With r2SCAN+rVV10, we obtain for As2 Rb2 Sn1 in Ibam an incompressibility of 21 GPa.

Calculations on H1 I1 Y1 in R-3m with r2SCAN+rVV10 yield a V/N of 23.2 Å^3/atom.

With DFT (r2SCAN), we obtain for Y3PtAg2In3 in P-62m a mean Bader charge on yttrium atoms of 1.68 e, a mean Bader charge on platinum atoms of -1.64 e, a mean Bader charge on silver atoms of -1.42 e and a mean Bader charge on indium atoms of -0.19 e.

With DFT (r2SCAN), we obtain for SrAg8Al4 in I4/mmm an Im ε_inter at ħω = 3 eV of 8.1 and an Im ε_inter at ħω = 5 eV of 4.9.

With r2SCAN+U+rVV10, we obtain for KCu2Cl4 in Fddd a spin polarisation of the current of -100 %.

Calculations on Hf1 Ru1 Sc1 Zn1 in P4mm with DFT (r2SCAN) yield a 3d orbital population per Sc atom (occupied states) of 1.9, an occupied Sc 3d band center relative to the Fermi level of -1.92 eV, a 5d orbital population per Hf atom (occupied states) of 3.2, an occupied Hf 5d band center relative to the Fermi level of -2.48 eV, a 4d orbital population per Ru atom (occupied states) of 7.4 and an occupied Ru 4d band center relative to the Fermi level of -2.55 eV.

Calculations on magnesium (Mg) in P6_3/mmc with DFT (r2SCAN) yield an average Bader volume per Mg atom of 21.5 Å^3.

With DFT (r2SCAN), we obtain for Al1 Zr5 in Cmmm an Im ε_inter at ħω = 0.5 eV of 79, an Im ε_inter at ħω = 0.75 eV of 61, an Im ε_inter at ħω = 1 eV of 54, an Im ε_inter at ħω = 1.25 eV of 43, an Im ε_inter at ħω = 1.5 eV of 34 and an Im ε_inter at ħω = 2 eV of 22.

With DFT (r2SCAN), we obtain for Ag1 Ca6 Mg5 in Cmmm a partial DOS of Ca 3d states at E_F per eV and Ca atom of 0.75 and a partial DOS of Ag 4d states at E_F per eV and Ag atom of 0.026.

In experiments on Al2 Eu1 Si2 (P-3m1), the saturation moment per atom is 1.4 μB (single crystal, in a saturating field, 2 K, SQUID magnetisation). With DFT (r2SCAN), we obtain for Al2 Eu1 Si2 in P-3m1 a total magnetic moment per atom of 1.38 μB/atom.

With DFT (r2SCAN), we obtain for Ru5 Sc4 Zr1 in P4/mmm a formation energy per atom of -0.62 eV atom⁻¹.

Calculations on La1 Te6 Y4 in Cmcm with r2SCAN+rVV10 yield a partial DOS of La 5d states at E_F per eV and La atom of 0.29, a partial DOS of La 4f states at E_F per eV and La atom of 0.13, a partial DOS of Y 4d states at E_F per eV and Y atom of 0.77, a partial DOS of Te 5s states at E_F per eV and Te atom of 0.004 and a partial DOS of Te 5p states at E_F per eV and Te atom of 0.060.

With DFT (r2SCAN), we obtain for Ca4 In2 O1 in I4_1/amd a bare plasma frequency ω_pl of 0.79 eV, a Fermi velocity v_F (rms) of 2.21 ×10⁵ m/s, a ρλ of 195 ×10⁻¹⁶ Ω m², an ω_p,min of 0.78 eV, a largest intraband plasma frequency of 0.80 eV and a resistivity × MFP along the best axis of 190 ×10⁻¹⁶ Ω m².

With DFT (r2SCAN), we obtain for La2 Mg1 Zn3 in P-3m1 a V/N of 23.8 Å^3/atom.

With DFT (r2SCAN), we obtain for Cu2 In1 Mg2 in C2/m a DOS at the Fermi level of 0.27 per eV per atom.

Calculations on Ag3 Cr1 F6 in R-3c with hybrid DFT (HSE06) yield a computed lowest direct bandgap of 3.55 eV.

Calculations on hexagonal rubidium nickel fluoride with r2SCAN+U yield a 4p orbital population per Rb atom (occupied states) of 6.0, a centre of gravity of the occupied Rb 4p states with respect to the top of the valence band of -7.57 eV, a 3d orbital population per Ni atom (occupied states) of 8.2, a centre of gravity of the occupied Ni 3d states with respect to the top of the valence band of -1.59 eV, a 2p orbital population per F atom (occupied states) of 5.8 and a centre of gravity of the occupied F 2p states with respect to the top of the valence band of -2.42 eV.

Calculations on NaNi(SO4)2 in P-3 with r2SCAN+U yield a formation energy per atom of -1.52 eV atom⁻¹.

Calculations on Hf2NiP2 in P63/mmc with DFT (r2SCAN) yield a formation energy per atom of -1.29 eV atom⁻¹.

Calculations on Ba2CaWN4 in Fddd with DFT (r2SCAN) yield a 44 component of the elastic stiffness tensor in Voigt notation of 37.7 GPa, a 55 component of the elastic stiffness tensor in Voigt notation of 50.0 GPa and a 66 component of the elastic stiffness tensor in Voigt notation of 40.7 GPa.

With DFT (r2SCAN), we obtain for MnIr6Al5 in Cmmm a logarithmic volume derivative of the magnetic moment of 0.31 and a bulk modulus of 245 GPa.

With r2SCAN+rVV10, we obtain for Na5 Te5 U1 in C2/m a total magnetic moment per atom of 0.00 μB/atom.

Calculations on MgAuZn3 in P21/m with DFT (r2SCAN) yield a bare plasma frequency ω_pl of 6.00 eV, a Fermi velocity v_F (rms) of 8.39 ×10⁵ m/s, a ρλ of 12.3 ×10⁻¹⁶ Ω m², an ω_p,min of 5.58 eV, a largest intraband plasma frequency of 6.33 eV and a resistivity × MFP along the best axis of 11.3 ×10⁻¹⁶ Ω m².

With DFT (r2SCAN), we obtain for Co2 Pt3 Zn1 in P4/mmm a Co local moment of 2.23 μ_B.

With DFT (r2SCAN), we obtain for K2Mo4O13 in P-1 a K/μ of 2.10, a longitudinal elastic wave velocity (v_l) of 3.54 km s⁻¹, a transverse sound velocity of 1.91 km s⁻¹, an average sound velocity of 2.13 km s⁻¹, a Debye temperature (Θ_D) of 257 K and a κ_min of 0.67 W/m·K.

With DFT (r2SCAN), we obtain for Sr(BF4)Br in Pmn21 an average Bader volume per Sr atom of 17.8 Å^3, an average Bader volume per B atom of 1.0 Å^3, an average Bader volume per Br atom of 32.7 Å^3 and an average Bader volume per F atom of 14.2 Å^3.

With DFT (r2SCAN), we obtain for Au7 Rh1 in Fm-3m a mean Bader charge on rhodium atoms of 0.10 e and a mean Bader charge on gold atoms of -0.01 e.

Calculations on In1 Rh5 Sc6 in Immm with DFT (r2SCAN) yield a real part of the dielectric function at 633 nm of -3.4 and an absorptive part ε_2 of the complex permittivity for 633 nm light of 7.7.

Calculations on Bi1 Ga1 Se5 Sr2 in Cmc2_1 with hybrid DFT (HSE06) yield a computed band gap of 1.70 eV.

With DFT (r2SCAN), we obtain for La2 Rh4 Sn3 Y1 in P-4m2 a resistivity–mean free path product along the worst axis of 38.7 ×10⁻¹⁶ Ω m².

With r2SCAN+rVV10, we obtain for S3 Sn2 Te1 in C2/m a 46 component of the elastic stiffness tensor in Voigt notation of -0.7 GPa.

With DFT (r2SCAN), we obtain for Hf1 O6 Sc1 Ta1 in P4_2nm a mean Bader charge on scandium atoms of 2.15 e, a mean Bader charge on hafnium atoms of 2.75 e, a mean Bader charge on tantalum atoms of 3.07 e and a mean Bader charge on oxygen atoms of -1.33 e.